formula, symmetry, case, method, remark, volume [Å³/atom], expt.
monoclinic CaSiP₂O₈, C2/c, "ε_[001] = -3.6%, uniaxial", GGA-PBEsol, -, 10.9, -
CsCl-type cobalt monosilicide, -, "ε_[001] = -0.8%, uniaxial", N12, -, 10.8, -
tetragonal Fe₇Co₅PtNi, P4mm, -, PET-OMat-S (machine-learned potential), -, 11.8, -
Co3Pd5, P4/mmm, -1.5% biaxial strain in the (001) plane, GGA-PBEsol, -, 13.0, -
tetragonal Sc₄Pt₃Zn, P4/mmm, "biaxial ε∥ = -1.6%, (001) plane", GGA-PBEsol, -, 17.2, -
monoclinic C₂H₃AgClN, P2₁/m, at 4.5 GPa, rev-vdW-DF2, -, 11.1, -
orthorhombic CoFe₇B₄, Amm2, at 6 GPa, GGA-PBEsol, -, 8.4, -
cubic V₃Pd, Pm3̄m, -, AM05, -, 13.5, V3Pd (Pm-3n): volume 13.96 Å³/atom (diffraction)
orthorhombic gold difluoride, Cmce, -, DFT-LDA, -, 14.2, -
Ti5WCo4, P4/mmm, at 5 GPa, PET-OMat-S (machine-learned potential), -, 13.4, -
tetragonal Ca₃In₂O₆, I4/mmm, -, vdW-DF3-opt1, -, 14.3, -
Ti4RhCo3, P4/mmm, -, GGA-PBEsol, -, 13.1, -
trigonal SrGaSiH, P3m1, "biaxial ε∥ = -2.4%, (101̄0) plane", PBEsol+D3, -, 17.2, unstrained SrGaSiH (P3m1): volume 19.00 Å³/atom (diffraction)
tetragonal Sr₄BaS₅, I4/mmm, -, WC, -, 27.9, -
trigonal PbSi₅CGe₅, P3m1, -, GGA-PBEsol, -, 20.7, -
C18H14O2Se2, P-1, +3% biaxial strain in the (001) plane, rVV10, -, 10.9, -
trigonal NbSn₃SSe₇, P3m1, -, r²SCAN+D3(BJ)-ATM, -, 25.0, -
orthorhombic NbPdSi, Pnma, "ε_[100] = +2%, uniaxial", PET-MAD-S 1.6 (machine-learned potential), -, 15.2, -
monoclinic Fe₇Pb₇F₃₄, C2/m, -, LDA+U, not the ground state, 13.0, volume 14.24 Å³/atom (diffraction)
trigonal ReSSe, P3m1, -, DFT-LDA, doubtful: it relaxed to a cell whose proportions differ from the given one's by over 8%, 17.5, -
trigonal RuCoPt₂Al₆, P3m1, -, GGA-PBEsol, -, 15.1, -
tetragonal TiMnTe₈, P422, -, MACE-MPA-0 (machine-learned potential), doubtful: it relaxed to a cell whose proportions differ from the given one's by over 8%, 29.6, -
orthorhombic Ti₂N₂BrI, Pmm2, -, PET-OMAD-S+D3(BJ) (machine-learned potential), -, 18.0, -
tetragonal ScPd₅As, P4/mmm, -, r²SCAN, -, 16.0, -